{"formula": "ordered PtGe0.375Si0.625", "sg": "Pm", "case": "ε_biax = +0.5% in the (001) plane", "xc": "DFT-PBEsol", "density of states within about 0.4 eV of the Fermi level [states/eV per atom]": 0.253, "energy relative to the unstrained cell [meV/atom]": 0.620, "mean in-plane stress, positive in tension [GPa]": 1.266}
{"formula": "Ge2 Pb1 Si1", "sg": "Pmm2", "case": "cell parameters taken from SnSiGe2", "xc": "DFT-PBEsol", "remark": "doubtful", "density of states within about 0.2 eV of the Fermi level [states/eV per atom]": 0.089}
{"formula": "O1 Zn1", "sg": "P4/nmm", "xc": "rev-vdW-DF2", "density [g/cm³]": 4.905, "mean distance to the nearest neighbour [Å]": 2.013, "lattice constant a [Å]": 3.984, "lattice constant c [Å]": 3.471, "mean distance from the Zn site to its 4 nearest neighbours [Å]": 2.013, "experimental value": "O1 Zn1 (zincite, P63mc): density 5.6 g/cm³"}
{"formula": "21R-SiC", "sg": "R3m", "case": "+0.5% uniaxial strain along [0001]", "xc": "MACE-MPA-0 (machine-learned potential)", "volume [Å³/atom]": 10.6, "experimental value": "unstrained SiC (P3m1): volume 10.34 Å³/atom (diffraction)"}
{"formula": "orthorhombic perovskite BaTiO3", "case": "ε_biax = +1% in the (001) plane", "xc": "DFT-PBEsol", "lowest optical phonon at the zone centre (negative if imaginary) [cm⁻¹]": -153.0, "mean electronic relative permittivity": 6.096, "long-wavelength refractive index (mean over directions)": 2.469, "experimental value": "unstrained BaTiO3 (P4mm): electronic permittivity 5.76 (square of refractive index); unstrained BaTiO3 (orthorhombic, Amm2): refractive index 2.395 (at 589 nm, least principal value)"}
{"formula": "Be2BiI", "sg": "P3m1", "xc": "DFT (LDA)", "volume [Å³/atom]": 24.4}
{"formula": "Au", "sg": "Fm-3m", "xc": "DFT-r2SCAN", "volume [Å³/atom]": 17.8, "experimental value": "volume 16.88 Å³/atom (293 K, diffraction)"}
{"formula": "Al5 Cu1 Ni2 Ru2", "sg": "P2/m", "case": "-2.4% axial strain in the [001] direction", "xc": "DFT-PBEsol", "remark": "doubtful", "longest distance from Al to its first shell of neighbours [Å]": 3.051, "mean transverse strain [%]": 0.839}
{"formula": "ordered ZnS0.25Se0.5Te0.25", "sg": "Aem2", "xc": "HSE06@PBE", "calculated band gap [eV]": 2.04}
{"formula": "IrPtSi2", "sg": "Pmm2", "xc": "DFT-r2SCAN", "volume [Å³/atom]": 14.2}
{"formula": "Bi1 Cs2 F6 Hg1", "sg": "Fm-3m", "case": "at 4 GPa", "xc": "DFT-PBEsol", "volume [Å³/atom]": 20.1}
{"formula": "ordered MnSi0.5Ge0.5", "sg": "P2_1", "xc": "DFT-PBE", "density of states within about 0.2 eV of the Fermi level [states/eV per atom]": 0.688, "spin polarisation near the Fermi level [%]": -42.94, "largest spin moment on one atom [μB]": 1.123}
{"formula": "Co1 Cs1 F4 Li1", "sg": "P4/mmm", "case": "at 4.5 GPa", "xc": "PET-OMat-S+D3(BJ) (machine-learned potential)", "volume [Å³/atom]": 14.9}
{"formula": "ordered PbS0.25Se0.75", "sg": "R-3m", "case": "+1% axial strain in the [11-20] direction", "xc": "DFT-PBEsol", "lattice constant c [Å]": 41.75, "density [g/cm³]": 8.196, "mean distance to the nearest neighbour [Å]": 3.014, "shortest distance from S to its first shell of neighbours [Å]": 2.965, "longest distance from S to its first shell of neighbours [Å]": 2.977, "mean transverse strain [%]": -0.324}
{"formula": "Fe1 In2 Mn1 O6", "sg": "P-6m2", "case": "[0001], [1-100] shear strain component = +2.25%", "xc": "DFT (LDA)", "magnetic moment [μB/atom]": 0.86}
{"formula": "Cr1 Fe1 P2 Pd2", "sg": "P-62m", "case": "cell parameters taken from CrFeNi2P2", "xc": "DFT-PBE", "calculated band gap [eV]": 0.00}
{"formula": "Pb2SnTi3O9", "sg": "P-3m1", "xc": "DFT-r2SCAN", "remark": "doubtful", "electron effective mass [m_e]": 0.71}
{"formula": "C2 Co3 Mg2 Ni3", "sg": "P-4m2", "xc": "DFT-PBEsol", "volume [Å³/atom]": 10.5}
{"formula": "D019 Ti3Sn", "xc": "DFT-r2SCAN", "density of states within about 0.2 eV of the Fermi level [states/eV per atom]": 0.972, "melting point [K]": 1857, "experimental value": "melting point 1670 °C (congruent)"}
{"formula": "Ag1 In1", "sg": "P-6m2", "xc": "DFT-PBEsol", "lattice constant a [Å]": 3.165, "lattice constant c [Å]": 4.583, "density [g/cm³]": 9.300, "mean distance to the nearest neighbour [Å]": 2.931, "shortest distance from In to its first shell of neighbours [Å]": 2.931, "longest distance from In to its first shell of neighbours [Å]": 3.165}
{"formula": "TaNb4N5", "sg": "Cm", "case": "-2% uniaxial strain along [001]", "xc": "DFT-PBEsol", "volume [Å³/atom]": 10.5}
{"formula": "ZrSn2S3Se3", "sg": "Cm", "xc": "DFT (LDA)", "remark": "doubtful: the gap is so narrow that the bands may be inverted", "hole mass (harmonic mean over directions) [m_e]": 0.377}
{"formula": "Ga1 O3 Sc1", "sg": "Pm-3m", "xc": "revPBE", "bulk modulus [GPa]": 99}
{"formula": "TaWC2", "sg": "P4/mmm", "case": "-1.2% biaxial strain in the (001) plane", "xc": "DFT-PBEsol", "volume [Å³/atom]": 10.4}